compound	symmetry	system	theory	result	measured
Ag2CuPS4	I-4	(100) surface, 8.3 Å film	HSE03	calculated E_g 2.3 eV	-
Rb2CuTaSe4	Fddd	-	DFT (PBEsol)	atomic volume 30 Å^3/atom	volume 31.01 Å³/atom (diffraction)